DFT results

* Zn₃AsCl₃ (space group Pm, monoclinic), Ge_As center, on 1 of 4 sublattice sites: DFT (r2SCAN) largest spin moment on one atom 0.173 μB
* Ba2RuFeO6 (space group Fm-3m), Os substituting for Fe, 1 in 4: DFT-PBEsol (remark: not the ground state) largest spin moment on one atom 3.509 μB
* tavorite LiPVO₄F: DFT (r2SCAN) (remark: doubtful: differences from other cells or methods may come from unequal k-meshes, smearings or other settings) largest spin moment on one atom 1.659 μB
* CuWO4 (space group P21/c), (001) surface, 5.3 Å film: N12 (remark: not the ground state) largest spin moment on one atom 0.552 μB
* DyAgTe2 (space group P-421m), (001) surface, 4.7 Å film: hybrid DFT (HSE06) largest spin moment on one atom 4.953 μB
* Fe2CoNi (space group R3m), (11-20) surface, 4.9 Å film: DFT (LDA) largest spin moment on one atom 3.015 μB
* rhombohedral CrCl₃, 2D sheet, number of layers: 1: r2SCAN+rVV10 largest spin moment on one atom 2.955 μB
* K₂AgVCl₆ (space group P-3m1, trigonal), (10-10) surface plane, d_slab = 11.9 Å: hybrid DFT (HSE06) largest spin moment on one atom 1.843 μB
* HfZrMoO₆ (space group P1, triclinic): SCAN+rVV10 largest spin moment on one atom 1.729 μB
* ziesite (Cu₂V₂O₇): OFR2 (remark: not the ground state) largest spin moment on one atom 0.612 μB; vs experiment: Cu2V2O7 (Fdd2): ordered moment 0.93 μB (for Cu, neutron diffraction)
* ReCr₂O₆ (space group P4₂/mnm, tetragonal), (100) surface plane, d_slab = 4.5 Å: DFT-PBEsol largest spin moment on one atom 2.173 μB
* MnPtSe₄ (space group C2/m, monoclinic): r2SCAN+rVV10 (remark: not the ground state; doubtful: the moment doesn't fit the electron count, so bands are partly filled on this k-mesh) largest spin moment on one atom 3.530 μB
* BaMnP₂S₈ (space group P-3, trigonal), (11-20) surface plane, d_slab = 8.7 Å: PBEsol+U largest spin moment on one atom 4.188 μB
* cubic PrAlO₃: PBEsol+U+SOC largest spin moment on one atom 1.860 μB, largest orbital moment on one atom, in size 2.356 μB
* Rh₉Co₂Zn (space group P4/mmm, tetragonal), neutral v_Co center, 48-atom supercell: hybrid DFT (HSE06) largest spin moment on one atom 2.454 μB
* Fe3Nb3SO11 (space group P1), far pair: DFT (r2SCAN) (remark: not the ground state) largest spin moment on one atom 4.110 μB
* BaH₄O₂Br₂ (space group C2/c, monoclinic), N_O center, on 1 of 16 sublattice sites: hybrid DFT (HSE06) (remark: doubtful: two programs disagree under PBEsol) largest spin moment on one atom 0.302 μB
* InZnVF6 (space group P312): DFT (r2SCAN) largest spin moment on one atom 1.688 μB
* SbVO₄ (space group I4₁md, tetragonal): r2SCAN-L largest spin moment on one atom 1.816 μB
* Co₃NiCu₂ (space group P-6m2, hexagonal), (11-20) surface plane, d_slab = 6.2 Å: HISS (remark: doubtful: the run may have ended in a false, metastable or unconverged electronic or spin state) largest spin moment on one atom 2.236 μB
* NaBa3Ru2O9 (space group P63/mmc): r2SCAN+rVV10 (remark: not the ground state) largest spin moment on one atom 1.358 μB
* InCrS₃, 2D sheet: WC largest spin moment on one atom 2.802 μB
* palmierite-type Ba3Nb2O8 (space group R-3m), Br substituting for O (2-fold site), 1 in 16: DFT (r2SCAN) (remark: doubtful) largest spin moment on one atom 0.410 μB
* MnBiS2Cl (space group Pnma): N12 (remark: not the ground state) largest spin moment on one atom 4.317 μB
* NpOSe (space group P4/nmm, tetragonal): HSE12s largest spin moment on one atom 2.796 μB
* Sr₃CoZnO₆ (space group R-3c, rhombohedral): hybrid DFT (HSE06) largest spin moment on one atom 1.043 μB
* A-site-ordered perovskite YMn₃Al₄O₁₂, Pb_Mn center, on 1 of 6 sublattice sites: DSH (remark: not the ground state) largest spin moment on one atom 3.992 μB
* KFeMo2O8 (space group P-3), neutral Mo vacancy, 36-atom cell: DFT-PBEsol largest spin moment on one atom 3.793 μB
* SrV₄O₁₀ (space group P-1, triclinic): DFT (r2SCAN) largest spin moment on one atom 0.619 μB
* Ti₃V₂C₅, slab model of the (010) surface, approximately 8 Å thick, with Cr on the outermost Ti sites: DFT (r2SCAN) (remark: doubtful) largest spin moment on one atom 1.571 μB
* LiNbO3-type MgTiO₃, W_Mg center, on 1 of 8 sublattice sites: DD-RSH-CAM (remark: doubtful: the result may have an error that comes from the set-up or the analysis) largest spin moment on one atom 1.575 μB
* UCoO₄ (space group Imma, orthorhombic): DFT-PBEsol largest spin moment on one atom 2.439 μB